Computed values

compound, symmetry, case, experimental value, method, remark, result
RbCaF3, Pm-3m, -, "bulk modulus = 50.33 GPa (perovskite, 298 K, adiabatic, ultrasonic pulse)", revPBE+D3, -, bulk modulus 46 GPa
Mn3Al2Si3O12, Ia-3d, -, "a = 11.63 Å (293 K, diffraction)", rev-vdW-DF2, -, unit cell dimension a 11.664 Å
Ca(OH)2, P-3m1, -, formation enthalpy = -987 kJ/mol (298 K), r2SCAN+rVV10, -, E_f -2.05 eV per atom
3C-silicon carbide, -, -, "highest zone-centre phonon = 797.5 cm⁻¹ (3C (zinc blende), 292 K, FTIR reflectance)", r2SCAN-L, without LO-TO splitting, top zone-centre optical mode 787 1/cm
ReO3-type scandium trifluoride, -, -, -, BLYP, -, computed lowest direct bandgap 6.56 eV
HgF (mercury(I) fluoride), I4/mmm, -, "formation enthalpy = -485.3 kJ/mol for Hg2F2, or -1.257 eV/atom (298.15 K)", HSEsol, -, E_f -1.25 eV per atom
CePt, Cmcm, -, -, r2SCANh, -, net magnetic moment μ 0.59 μB/atom
Ba2SmInTe5, Cmc21, -, -, vdW-DF2, 4f levels left out, computed bandgap energy 0.48 eV
Ag2MoI4O14, C2/c, on the r2SCAN structure, -, DD-r2SCANH with spin-orbit coupling, -, computed bandgap energy 3.77 eV
Fe4O5, Cmcm, -, -, r2SCAN+rVV10, -, E_f -1.55 eV per atom
YbPO4 (ytterbium orthophosphate), I4_1/amd, -, volume = 11.52 Å³/atom (diffraction), RPBE, -, atomic volume 12.6 Å³/atom
WOCl4 (tungsten(VI) oxytetrachloride), I4, -, -, r2SCAN0, without LO-TO splitting, top zone-centre optical mode 904 1/cm
L12 PdCu3, Pm-3m, -, volume = 12.56 Å³/atom (diffraction), PBEsol, -, atomic volume 12.2 Å³/atom
zinc-blende GaSb, F-43m, -, "longitudinal speed of sound = 4.26 km/s (298 K), transverse speed of sound = 2.52 km/s, Debye temperature = 266 K", rVV10, -, P-wave velocity 3.91 km s⁻¹; transverse elastic wave velocity 2.28 km s⁻¹; Debye temperature TD 239 K
chalcopyrite-type zinc tin phosphide, -, -, -, optB86b-vdW, -, shear modulus of a randomly oriented polycrystal 39.0 GPa; orientation-averaged Young's modulus 98.3 GPa; isotropic Poisson's ratio 0.261; elastic stiffness coefficient c11 103 GPa; elastic stiffness coefficient c12 51.9 GPa; elastic stiffness coefficient c13 51.2 GPa
LaSbS2Br2, P2_1/c, -, volume = 28.48 Å³/atom (diffraction), B3LYP, it relaxed far from the starting structure, atomic volume 35.0 Å³/atom
paraelectric antimony sulfide iodide, Pnma, -, SbSI (phase not stated): refractive index = 3.2 (middle principal value), r2SCAN+rVV10, "of the electrons alone, at long wavelengths", RI 3.02; birefringence 0.940
cubic uranium mononitride, -, -, "formation enthalpy = -290.5 kJ/mol, or -1.505 eV/atom (calorimetry)", vdW-DF2, -, E_f -1.55 eV per atom
orthorhombic barium bromide, -, at the r2SCAN+rVV10 geometry, -, CAM-B3LYP, -, computed bandgap energy 8.30 eV
La3CuO2S3, Pnma, geometry optimized with r2SCAN, -, HSE06 with spin-orbit coupling, -, computed lowest direct bandgap 1.82 eV
ulexite (NaCaB5O6(OH)6·5H2O), -, -, -, PBE+D3, -, bulk modulus 40 GPa
spinel mercury chromium selenide, -, -, -, B3LYP, -, E_f -0.69 eV per atom
γ-Ge3N4, Fd-3m, -, -, optB88-vdW, -, elastic stiffness coefficient c33 348 GPa; elastic stiffness coefficient c44 215 GPa; elastic stiffness coefficient c66 215 GPa
cubic mercury(II) fluoride, -, -, volume = 14.17 Å³/atom (diffraction), r2SCAN, -, atomic volume 14.3 Å³/atom